Calculated properties

1. HoN (holmium nitride) (space group Fm-3m): revPBE+D3 cell volume per atom 14.1 Å³ per atom [measured: volume 14.47 Å³/atom (diffraction)]
2. NaBO2 (space group R-3c): DFT (PBE) cell volume per atom 11.4 Å³ per atom [measured: volume 11.08 Å³/atom (diffraction)]
3. pyrite-type OsS2 (space group Pa-3): rev-vdW-DF2 cell volume per atom 15.1 Å³ per atom [measured: volume 14.79 Å³/atom (diffraction)]
4. Ge: rev-vdW-DF2 cell volume per atom 23.5 Å³ per atom [measured: volume 22.64 Å³/atom (298 K, diffraction)]
5. orthorhombic Ag8SiS6: LAK cell volume per atom 21.6 Å³ per atom [measured: volume 19.59 Å³/atom (diffraction)]
6. CsMnBr3 (space group P63/mmc): MS2 cell volume per atom 33.0 Å³ per atom [measured: volume 32.76 Å³/atom (diffraction)]
7. shandite Co3Sn2S2: vdW-DF2 cell volume per atom 17.8 Å³ per atom [measured: volume 15.54 Å³/atom (diffraction)]
8. L21 Ru2MnSi: SCAN cell volume per atom 12.5 Å³ per atom
9. scheelite-type LiGdF4: HSE06+D3 cell volume per atom 12.2 Å³ per atom
10. Ga2Sn2S5 (gallium tin sulfide) (space group Pna21): vdW-DF2 cell volume per atom 27.0 Å³ per atom [measured: volume 23.33 Å³/atom (diffraction)]
11. Ag: RPBE cell volume per atom 18.7 Å³ per atom [measured: volume 17.06 Å³/atom (diffraction)]
12. Ti3SiC2 MAX phase: HSE06+D3 cell volume per atom 11.3 Å³ per atom [measured: volume 12.06 Å³/atom (diffraction)]
13. Mn2O3 (space group Pbca): r²SCAN+rVV10 cell volume per atom 10.3 Å³ per atom [measured: volume 10.43 Å³/atom (diffraction)]
14. rocksalt YbTe: vdW-DF-cx cell volume per atom 29.6 Å³ per atom [measured: volume 32.25 Å³/atom (diffraction)]
15. TaFe2 (space group P63/mmc): B3LYP cell volume per atom 14.3 Å³ per atom
16. Ag2WO4 (silver tungsten oxide) (space group Pnn2): DFT (PBEsol) cell volume per atom 13.2 Å³ per atom
17. NiB (nickel boride) (space group Cmcm): HSE06+D3 cell volume per atom 7.6 Å³ per atom [measured: volume 8.02 Å³/atom (diffraction)]
18. Hf-Au compound HfAu2 (space group I4/mmm): DFT (PBEsol) cell volume per atom 17.9 Å³ per atom
19. ZnB12O14(OH)10 (space group P21/c): r²SCANh cell volume per atom 8.8 Å³ per atom [measured: volume 8.94 Å³/atom (296 K, diffraction)]
20. K3B6O10Br (space group R3m): DFT (r2SCAN) cell volume per atom 13.1 Å³ per atom [measured: volume 13.12 Å³/atom (296 K, diffraction)]
21. Nb-Ni compound NbNi3 (space group Pmmn): optB86b-vdW cell volume per atom 12.1 Å³ per atom [measured: volume 12.44 Å³/atom (diffraction)]
22. SbAs (space group R3m): vdW-DF-cx cell volume per atom 25.4 Å³ per atom [measured: SbAs (R-3m): volume 25.35 Å³/atom (diffraction)]
23. chalcopyrite CuInSe2: SCAN cell volume per atom 24.4 Å³ per atom [measured: volume 24.30 Å³/atom (293 K, diffraction)]
24. K2AgIn3Se6 (potassium silver indium selenide) (space group C2/c): PBE0 cell volume per atom 31.0 Å³ per atom [measured: volume 29.69 Å³/atom (293 K, diffraction)]
25. Ba9SrTi10O30 (barium strontium titanium oxide) (space group P4): DFT-LDA cell volume per atom 12.2 Å³ per atom
26. Tl4Nb2S11 (space group P-1): DFT (PBE) cell volume per atom 28.4 Å³ per atom [measured: volume 25.44 Å³/atom (diffraction)]
27. K3GdF6 (potassium gadolinium fluoride) (space group P21/c): DFT (PBE) cell volume per atom 19.9 Å³ per atom
28. KAg2SbS3 (space group P-1): hybrid DFT (HSE06) cell volume per atom 25.6 Å³ per atom [measured: volume 24.70 Å³/atom (293 K, diffraction)]
29. CeRhAs (space group Pnma): revTPSS cell volume per atom 19.0 Å³ per atom [measured: volume 19.92 Å³/atom (diffraction)]
30. Ba6BiB3S12 (space group P21/c): PBE0 cell volume per atom 26.0 Å³ per atom [measured: volume 25.68 Å³/atom (293 K, diffraction)]
31. NiAs-type PtSn: revPBE+D3 cell volume per atom 19.9 Å³ per atom [measured: volume 19.81 Å³/atom (diffraction)]
32. NaLuS2 (space group R-3m): PBE+D3 cell volume per atom 21.0 Å³ per atom [measured: volume 21.69 Å³/atom (300 K, diffraction)]